L12 Ni<sub>3</sub>Mn in Pm-3m by PBEsol → length of lattice vector a 3.505 Å, mass density 8.911 g/cc, mean nearest-neighbor separation 2.478 Å [measured: a = 3.58 Å (cP4)]
monoclinic Cu<sub>4</sub>Cr<sub>3</sub>NiO<sub>8</sub> in C2/m by PBE+U → length of lattice vector a 11.40 Å, unit cell dimension b 5.810 Å, length of lattice vector c 5.386 Å, lattice parameter β (conventional cell) 111.9 degrees
monoclinic SrNb<sub>2</sub>C<sub>2</sub> in P2/m, -2% biaxial strain in the (010) plane by r2SCAN → length of lattice vector a 4.930 Å, unit cell dimension b 3.309 Å, length of lattice vector c 5.687 Å, mass density 5.776 g/cc, mean nearest-neighbor separation 2.190 Å, min. C–1NN distance 1.980 Å
petedunnite (CaZnSi2O6) in C2/c by LDA → length of lattice vector a 9.729 Å, unit cell dimension b 8.796 Å, length of lattice vector c 5.210 Å, mass density 3.983 g/cc, mean nearest-neighbor separation 1.726 Å, lattice parameter β (conventional cell) 105.5 degrees [measured: a = 9.796, b = 8.978, c = 5.251 Å (X-ray diffraction, on the paper's own axes)]
CdPbI₄ in P2/m, No. 10 by rev-vdW-DF2 → length of lattice vector a 6.914 Å, unit cell dimension b 4.381 Å, length of lattice vector c 7.769 Å, mass density 5.838 g/cc, mean nearest-neighbor separation 3.073 Å, lattice parameter β (conventional cell) 90.62 degrees
hexagonal In<sub>2</sub>GaAs<sub>3</sub> in P6<sub>3</sub>mc, +1% biaxial strain in the (0001) plane by PBE → length of lattice vector a 4.306 Å, length of lattice vector c 21.02 Å, mass density 5.156 g/cc, mean nearest-neighbor separation 2.598 Å, min. As–1NN distance 2.507 Å, largest As–ligand distance in the first coordination shell 2.690 Å
tetragonal ScNbO<sub>4</sub> in P-4m2, at 5 GPa by PBEsol → length of lattice vector a 3.453 Å, length of lattice vector c 5.084 Å, mass density 5.530 g/cc, mean nearest-neighbor separation 1.996 Å, min. O–1NN distance 1.960 Å, largest O–ligand distance in the first coordination shell 2.031 Å
NbWS4 in P-6m2, -0.8% biaxial strain in the (0001) plane by rev-vdW-DF2 → length of lattice vector a 3.218 Å, length of lattice vector c 12.26 Å, mass density 6.118 g/cc, mean nearest-neighbor separation 2.440 Å, min. W–1NN distance 2.425 Å, largest W–ligand distance in the first coordination shell 2.425 Å
monoclinic SiCO<sub>4</sub> in Cc by PBEsol → length of lattice vector a 7.915 Å, unit cell dimension b 4.329 Å, length of lattice vector c 7.981 Å, mass density 2.755 g/cc, mean nearest-neighbor separation 1.416 Å, lattice parameter β (conventional cell) 113.4 degrees
monoclinic FeCoO<sub>2</sub> in P2/m, -1.5% biaxial strain in the (100) plane by PBEsol → length of lattice vector a 3.168 Å, unit cell dimension b 2.747 Å, length of lattice vector c 4.118 Å, mass density 6.874 g/cc, mean nearest-neighbor separation 2.059 Å, min. Co–1NN distance 2.059 Å
ZnBiF6 in R-3, -1.2% uniaxial strain along [0001] by PBEsol → length of lattice vector a 5.616 Å, length of lattice vector c 14.17 Å, mass density 4.997 g/cc, mean nearest-neighbor separation 2.011 Å, min. F–1NN distance 1.991 Å, largest F–ligand distance in the first coordination shell 2.151 Å
hexagonal La<sub>2</sub>Co<sub>12</sub>P<sub>7</sub> in P-6 by PBE → length of lattice vector a 9.132 Å, length of lattice vector c 3.647 Å
pyrochlore La<sub>2</sub>Zr<sub>2</sub>O<sub>7</sub> by r2SCAN → length of lattice vector a 10.81 Å, mass density 6.015 g/cc, mean nearest-neighbor separation 2.170 Å, min. O–1NN distance 2.106 Å, largest O–ligand distance in the first coordination shell 2.341 Å [measured: a = 10.868 Å (pyrochlore, powder, XRD Rietveld refinement), density 6.07 g/cm³ (pyrochlore, single crystal, X-ray density, X-ray diffraction)]
Sn4GeSeTe4 in R3m, -1.2% biaxial strain in the (0001) plane by PBEsol → length of lattice vector a 4.286 Å, length of lattice vector c 54.37 Å, mass density 6.549 g/cc, mean nearest-neighbor separation 2.977 Å, min. Ge–1NN distance 2.895 Å, largest Ge–ligand distance in the first coordination shell 2.960 Å
InAlSb2 in P-4m2 by PBEsol → length of lattice vector a 4.484 Å, length of lattice vector c 6.332 Å, mass density 5.025 g/cc, mean nearest-neighbor separation 2.716 Å, min. Al–1NN distance 2.687 Å, largest Al–ligand distance in the first coordination shell 2.687 Å
In4Sn in C2/m, +0.75% biaxial strain in the (001) plane by PBE → length of lattice vector a 5.663 Å, unit cell dimension b 3.568 Å, length of lattice vector c 13.61 Å, mass density 6.980 g/cc, mean nearest-neighbor separation 3.297 Å, min. In–1NN distance 3.292 Å
monoclinic ZrWTe<sub>4</sub> in P2/m by rev-vdW-DF2 → length of lattice vector a 6.433 Å, unit cell dimension b 3.724 Å, length of lattice vector c 6.761 Å, mass density 8.053 g/cc, mean nearest-neighbor separation 2.794 Å, lattice parameter β (conventional cell) 90.33 degrees
wurtzite InN in P6<sub>3</sub>mc by PBE → length of lattice vector a 3.573 Å, length of lattice vector c 5.777 Å, mass density 6.699 g/cc, mean nearest-neighbor separation 2.179 Å, shortest distance between indium and a neighbouring atom 2.179 Å [measured: a = 3.54, c = 5.704 Å (hexagonal), density 6.88 g/cm³ (hexagonal, 298 K)]
tetragonal Sr<sub>2</sub>H<sub>2</sub>ClBr in P4mm, at 4 GPa by PBEsol → length of lattice vector a 4.028 Å, length of lattice vector c 6.783 Å, mass density 4.415 g/cc, mean nearest-neighbor separation 2.615 Å, min. H–1NN distance 2.404 Å, largest H–ligand distance in the first coordination shell 2.415 Å
tetragonal InGa<sub>2</sub>Al<sub>5</sub>N<sub>8</sub> in P-42m, -1% biaxial strain in the (001) plane by PBE → length of lattice vector a 4.475 Å, length of lattice vector c 9.110 Å, mass density 4.562 g/cc, mean nearest-neighbor separation 1.927 Å, min. Al–1NN distance 1.900 Å, largest Al–ligand distance in the first coordination shell 1.912 Å
NaLiAs2F12 in R-3m, at 4.5 GPa by PBE → length of lattice vector a 5.313 Å, length of lattice vector c 27.15 Å, mass density 3.061 g/cc, mean nearest-neighbor separation 1.793 Å, min. F–1NN distance 1.754 Å, largest F–ligand distance in the first coordination shell 1.757 Å
LiGaGe-type LiZnSb, at 1.5 GPa by r2SCAN → length of lattice vector a 4.381 Å, length of lattice vector c 7.095 Å, mass density 5.466 g/cc, mean nearest-neighbor separation 2.701 Å, min. Sb–1NN distance 2.662 Å, ΔV/V<sub>0</sub> -2.686 % [measured: LiZnSb (GaGeLi type, P63mc) at ambient pressure: a = 4.431, c = 7.157 Å (diffractometer), density 5.222 g/cm³]
tetragonal BaYAs in I4/mmm, +2% biaxial strain in the (110) plane by PBE → length of lattice vector a 4.487 Å, length of lattice vector c 17.93 Å, mass density 5.543 g/cc, mean nearest-neighbor separation 2.970 Å, min. As–1NN distance 2.890 Å, largest As–ligand distance in the first coordination shell 3.541 Å
monoclinic Li<sub>5</sub>SbO<sub>5</sub> in C2/m, -1.5% uniaxial strain along [001] by PBEsol → length of lattice vector a 9.678 Å, unit cell dimension b 4.034 Å, length of lattice vector c 5.718 Å, mass density 3.706 g/cc, mean nearest-neighbor separation 1.958 Å, min. Li–1NN distance 1.926 Å [measured: Li5SbO5 (C2/m): a = 9.724, b = 3.984, c = 5.792 Å (powder neutron diffraction, on the paper's own axes)]